Calculated properties

When BaHf(BO3)2 in No. 148 is calculated with r2SCANh, the net magnetic moment μ is 0.00 μ_B/atom. When RbBaNbSe4 in No. 11 is calculated with GGA-PBE, the net magnetic moment μ is 0.00 μ_B/atom. When Mn4Co8Sn3Sb in No. 221 is calculated with r2SCAN meta-GGA, the net magnetic moment μ is 1.33 μ_B/atom. When Co2MnSn0.75Sb0.25 (alloy, Fm-3m) is measured, the saturation moment per atom is 1.265 μB (5 K, SQUID). We ran r2SCAN meta-GGA on MoCoB3 in Cmcm and found that its net magnetic moment μ is 0.00 μ_B/atom. When PbFeF7 in No. 12 is calculated with r2SCAN+U, the net magnetic moment μ is 0.00 μ_B/atom. We ran r2SCAN+U on LiGaVO4 in No. 15 and found that its net magnetic moment μ is 0.00 μ_B/atom. When IrZn3 in No. 194 is calculated with r2SCAN meta-GGA, the net magnetic moment μ is 0.00 μ_B/atom. We ran r2SCAN+rVV10 on Cu(NO3)2 in No. 15 and found that its net magnetic moment μ is 0.00 μ_B/atom. We ran r2SCAN+U on CsBaCo2O5 in No. 8 and found that its net magnetic moment μ is 0.00 μ_B/atom. When Na2ScAgBi2 in P-4m2 is calculated with r2SCAN+rVV10, the net magnetic moment μ is 0.00 μ_B/atom. When La2Sc2Pd9Al6 in No. 166 is calculated with GGA-PBE, the net magnetic moment μ is 0.00 μ_B/atom. We ran r2SCAN meta-GGA on NaGdS2 in R-3m and found that its net magnetic moment μ is 0.00 μ_B/atom. When NaGdS2 (R-3m) is measured, the saturation moment per atom is 1.8 μB (powder, 0.5 K, SQUID magnetometry). When NiTiSiO5 in Cc is calculated with r2SCAN+U, the net magnetic moment μ is 0.00 μ_B/atom. When Ta4PtSi in No. 124 is calculated with GGA-PBE, the net magnetic moment μ is 0.00 μ_B/atom. We ran r2SCAN meta-GGA on NbAl5 in No. 129 and found that its net magnetic moment μ is 0.00 μ_B/atom. When SrAu2Ge2 in No. 139 is calculated with GGA-PBE, the net magnetic moment μ is 0.00 μ_B/atom. We ran HSE06 hybrid DFT on Li3SbSe4 in No. 215 and found that its net magnetic moment μ is 0.00 μ_B/atom. We ran r2SCAN meta-GGA on LuOs2Ge in Fm-3m and found that its net magnetic moment μ is 0.00 μ_B/atom. When CuBePdS3 in No. 105 is calculated with r2SCAN meta-GGA, the net magnetic moment μ is 0.00 μ_B/atom. When SrHgBi in P63mc is calculated with r2SCAN meta-GGA, the net magnetic moment μ is 0.00 μ_B/atom. We ran r2SCAN+rVV10 on HgIn2Te4 in No. 12 and found that its net magnetic moment μ is 0.00 μ_B/atom. We ran r2SCAN+rVV10 on TlAlCrF7 in Pc and found that its net magnetic moment μ is 0.00 μ_B/atom. We ran r2SCAN meta-GGA on Ba2LaUO6 in P21/c (remark: the magnetic order is undecided) and found that its net magnetic moment μ is 0.10 μ_B/atom. When CsIn5Te8 in No. 82 is calculated with r2SCAN meta-GGA, the net magnetic moment μ is 0.00 μ_B/atom. When ordered K0.5Li0.5I in No. 122 is calculated with r2SCAN+rVV10, the net magnetic moment μ is 0.00 μ_B/atom. We ran GGA-PBEsol on Cr2MnB4 in No. 71 and found that its net magnetic moment μ is 0.18 μ_B/atom. When SrAg6O8 in No. 225 is calculated with r2SCAN meta-GGA, the net magnetic moment μ is 0.00 μ_B/atom. We ran r2SCAN meta-GGA on KMgIr4ZnP2 in No. 123 and found that its net magnetic moment μ is 0.00 μ_B/atom. When CaBeCO2F4 in No. 5 is calculated with r2SCAN meta-GGA, the net magnetic moment μ is 0.00 μ_B/atom. When WB5 in No. 187 is calculated with GGA-PBE, the net magnetic moment μ is 0.00 μ_B/atom. We ran r2SCAN meta-GGA on ordered MnTe0.5Se0.5 in No. 166 and found that its net magnetic moment μ is 0.00 μ_B/atom. We ran r2SCAN+U on Mn2TiIrO6 in R3 and found that its net magnetic moment μ is 0.90 μ_B/atom.